{"formula": "NbTa3Si4", "sg": "Pmm2", "xc": "GGA-PBEsol", "cell volume per atom [A^3/atom]": 16}
{"formula": "PtTl₄", "sg": "Im3̄m", "xc": "PET-OMAD-S (machine-learned potential)", "cell volume per atom [A^3/atom]": 28}
{"formula": "distorted antiperovskite Ca₃NAs", "case": "under biaxial strain of +0.5% in the (010) plane", "xc": "PET-MAD-S 1.6 (machine-learned potential)", "cell volume per atom [A^3/atom]": 21, "lab value": "unstrained Ca3NAs (Pnma): volume = 21.54 Å³/atom (diffraction)"}
{"formula": "tetragonal zirconium(IV) oxide", "case": "under 3 GPa", "xc": "PET-OMAD-S (machine-learned potential)", "cell volume per atom [A^3/atom]": 11, "lab value": "ZrO2 (P42/nmc) at ambient pressure: volume = 11.13 Å³/atom (diffraction)"}
{"formula": "Cr2Zr2C3Si", "sg": "P3m1", "xc": "SevenNet-0 (machine-learned potential)", "cell volume per atom [A^3/atom]": 12}
{"formula": "ZrSiO₄ (zirconium(IV) silicate)", "sg": "P3̄m1", "xc": "r²SCAN", "cell volume per atom [A^3/atom]": 22, "lab value": "ZrSiO4 (I41/amd): volume = 10.99 Å³/atom (diffraction)"}
{"formula": "carobbiite (potassium fluoride)", "xc": "r2SCAN+D3(BJ)", "cell volume per atom [A^3/atom]": 18, "lab value": "volume = 19.11 Å³/atom (diffraction)"}
{"formula": "CoPtNi2", "sg": "Pmm2", "xc": "GGA-PBEsol", "cell volume per atom [A^3/atom]": 12}
{"formula": "MoReS4", "sg": "P-3m1", "case": "at 4 GPa", "xc": "PBE+D3(BJ)", "cell volume per atom [A^3/atom]": 16}
{"formula": "In₅AlN₆", "sg": "R3", "xc": "GGA-PBEsol", "cell volume per atom [A^3/atom]": 15}
{"formula": "FePb2TaO6", "sg": "C2/m", "xc": "PET-OMat-S (machine-learned potential)", "cell volume per atom [A^3/atom]": 13}
{"formula": "TiMoGe₂Si₂", "sg": "C2", "xc": "GGA-PBE", "cell volume per atom [A^3/atom]": 15}
{"formula": "GaAl₂P₃", "sg": "P3m1", "case": "under biaxial strain of -2.4% in the (0001) plane", "xc": "GFN1-xTB (tight binding)", "cell volume per atom [A^3/atom]": 21}
{"formula": "ZrHfSe₄", "sg": "P4̄m2", "case": "under 0.5 GPa", "xc": "r²SCAN", "cell volume per atom [A^3/atom]": 24}
{"formula": "TiWAs₂", "sg": "Imm2", "case": "under biaxial strain of +0.5% in the (010) plane", "xc": "optB88-vdW", "cell volume per atom [A^3/atom]": 17}
{"formula": "PbGeSSe", "sg": "Pmc2₁", "xc": "LAK", "remark": "doubtful: it relaxed to a cell whose proportions differ from the given one's by over 8%", "cell volume per atom [A^3/atom]": 28}
{"formula": "Sc₃P₂", "sg": "P4/m", "xc": "SevenNet-l3i5 (machine-learned potential)", "cell volume per atom [A^3/atom]": 19}
{"formula": "α-SnO", "sg": "P4/nmm", "case": "started as P4/nmm", "xc": "rev-vdW-DF2", "cell volume per atom [A^3/atom]": 18, "lab value": "volume = 17.46 Å³/atom (diffraction)"}
{"formula": "AuHg₃", "sg": "Pm3̄n", "xc": "r²SCAN", "cell volume per atom [A^3/atom]": 22}
{"formula": "Ba₃ZrTi₂O₉", "sg": "Cmmm", "case": "+3% uniaxial deformation along [100]", "xc": "GGA-PBE", "cell volume per atom [A^3/atom]": 14}
{"formula": "YAlO₃ (yttrium monoaluminate)", "sg": "R3m", "xc": "rSCAN", "cell volume per atom [A^3/atom]": 12, "lab value": "YAlO3 (P63/mmc): volume = 12.34 Å³/atom (diffraction)"}
{"formula": "HfZr₂TiSi₄", "sg": "Pm", "case": "under biaxial strain of +1% in the (001) plane", "xc": "vdW-DF2", "cell volume per atom [A^3/atom]": 18}
{"formula": "TiAl (titanium monoaluminide)", "sg": "P6̄m2", "xc": "GGA-PBEsol", "cell volume per atom [A^3/atom]": 16}
{"formula": "CrMnTe₂", "sg": "P3̄m1", "xc": "GGA-PBEsol", "cell volume per atom [A^3/atom]": 21}